DFT results

* MnUF6·3H2O in C2/c: r2SCAN+U incompressibility 51 GPa
* Au1 Pt3 Sr2 Zn4 in P-4m2: r²SCAN incompressibility 92 GPa
* C8H10MnN12 in P-1: r2SCAN+rVV10 incompressibility 17 GPa
* Ni1 O6 Sn1 Te1 in P-31c: r2SCAN+U incompressibility 145 GPa
* Ru1 Sc1 Ta2 in Immm: r²SCAN incompressibility 173 GPa
* LaCuAsF in P4/nmm: r²SCAN incompressibility 103 GPa
* Y6GaSi2 in Immm: r²SCAN incompressibility 63 GPa
* Br2 Mn4 O7 Si1 Te1 in P2_1/m: r2SCAN+U+rVV10 incompressibility 67 GPa
* Mg1 Te2 Zn1 in Pmn2_1: r2SCAN+rVV10 incompressibility 44 GPa
* V2MnRh9 in P4/mmm: r²SCAN incompressibility 252 GPa
* Ca2TiSiO6 in Fm-3m: r²SCAN incompressibility 218 GPa [measured: bulk modulus = 188 GPa (ultrasonic interferometry)]
* Ca1 O4 Sr3 in Pm-3m: r²SCAN incompressibility 98 GPa
* Nb2CrRh in P4/mmm: r²SCAN incompressibility 225 GPa
* C18H24CuN2O12 in P-1: r2SCAN+rVV10 incompressibility 22 GPa
* Co1 Mn1 Si1 V1 in F-43m: r²SCAN incompressibility 227 GPa
* Cu1 Ni5 S8 in F-43m: r²SCAN incompressibility 105 GPa